Q: What does PBE+D3(BJ) give for wurtzite indium monoantimonide?
A: The volume is 35.1 Å³/atom.
When InSb (F-43m) is measured, the volume is 34.12 Å³/atom (diffraction).

Task: estimate the GFN1-xTB (tight binding) result for CSi7 (space group Pm).
Answer: volume 18.9 Å³/atom

Q: What does PET-OMAD-S+D3(BJ) (machine-learned potential) give for ZrSi₅C₆ (space group No. 157)?
A: The energy of formation is -0.19 eV/atom.

Q: What does RPBE give for PbBi2SnO6 (space group R3) (+1% biaxial strain in the (10-10) plane)?
A: The hole mass (harmonic mean over directions) is 1.345 m_e.

Q: What does PBE+D3(BJ) give for LiHgB2C2 (space group P-3m1) (at 4 GPa)?
A: The volume is 9.8 Å³/atom.

Q: What does PBEsol give for NbFeSb (space group F-43m)?
A: The volume is 17.2 Å³/atom.

Task: estimate the optB88-vdW result for AlB7P8 (space group Imm2).
Answer: volume 17.6 Å³/atom

Task: estimate the LDA result for SnZrS₂Se₂ (space group No. 10) (remark: doubtful: it includes the strain energy of another functional's geometry).
Answer: energy of formation -0.89 eV/atom

Task: estimate the HSE06@PBE result for a free-standing 2D crystal of germanium(II) selenide (in-plane ε_xx = ε_yy = -1.5%).
Answer: ionization energy 4.07 eV

Q: What does PET-OMAD-S (machine-learned potential) give for Sc4Se3Te3 (space group C2)?
A: The energy of formation is -1.31 eV/atom.

Task: estimate the LDA result for titanium(II) chloride (space group No. 164).
Answer: density of states within about 0.2 eV of the Fermi level 0.626 states/eV per atom, mean Fermi velocity 2.843 10⁵ m/s and largest spin moment on one atom 0.000 μB

Q: What does r2SCAN give for a free-standing 2D crystal of ordered Ge₀.₅Sn₀.₅S₀.₅Se₁.₅ (remark: doubtful)?
A: The ionization energy is 5.96 eV.

Task: estimate the PBE result for HfFeSn (space group No. 62).
Answer: largest spin moment on one atom 0.000 μB

Task: estimate the PW91 result for TiMoN₂F₄ (space group No. 38) (remark: doubtful: it includes the strain energy of another functional's geometry).
Answer: energy of formation -2.09 eV/atom

Task: estimate the PBEsol result for AlVC₂ (space group No. 186).
Answer: lattice constant a 3.292 Å, lattice constant c 9.823 Å, density 3.673 g/cm³ and mean distance to the nearest neighbour 1.901 Å

Task: estimate the PBE+U result for MgB2 (space group P6/mmm) (on the lattice of HoB2).
Answer: density of states within about 0.2 eV of the Fermi level 0.266 states/eV per atom and mean Fermi velocity 7.782 10⁵ m/s

Q: What does PBE give for NiCu₂AuSn₂ (space group No. 107)?
A: The volume is 16.9 Å³/atom.

Task: estimate the rev-vdW-DF2 result for GaB5N3As3 (space group P-6m2) (remark: doubtful).
Answer: lattice constant c 19.83 Å and mean distance from the As site to its 3 nearest neighbours 1.838 Å

Task: estimate the PBE result for MoGeSi (space group Cmcm) (+3.38% shear strain between [100] and [010]).
Answer: mean distance to the nearest neighbour 2.630 Å, shortest distance from Ge to its first shell of neighbours 2.626 Å and longest distance from Ge to its first shell of neighbours 2.754 Å

Task: estimate the PBE+D3(BJ) result for BiSbGa₂Te₆ (space group No. 6) (-1.5% uniaxial deformation along [010]).
Answer: longest distance from Te to its first shell of neighbours 3.182 Å and mean transverse strain 0.492 %

Q: What does PBEsol give for Au₂CoSn (space group No. 225) (remark: not the ground state)?
A: The density of states within about 0.2 eV of the Fermi level is 1.158 states/eV per atom, the mean Fermi velocity is 2.640 10⁵ m/s, the spin polarisation near the Fermi level is -62.17 % and the largest spin moment on one atom is 1.408 μB.

Task: estimate the PET-MAD-S 1.6 (machine-learned potential) result for TaSi2C3 (space group P3m1).
Answer: lowest optical phonon at the zone centre (negative if imaginary) 72.48 cm⁻¹

Q: What does PBEsol give for Ce₂SbO₂ (space group No. 139)?
A: The density is 7.395 g/cm³, the mean distance to the nearest neighbour is 2.526 Å, the lattice constant a is 3.936 Å, the lattice constant c is 12.58 Å and the mean distance from the Sb site to its 22 nearest neighbours is 3.693 Å.
In the lab, it shows a = 4.012, c = 13.697 Å (diffraction).

Q: What does r²SCAN+D4 give for zinc-blende GaN (space group F-43m) (+2% biaxial strain in the (110) plane)?
A: The calculated smallest direct gap is 1.850 eV.
Experiment gives unstrained GaN (cubic, F-43m) a band gap of 3.3 eV.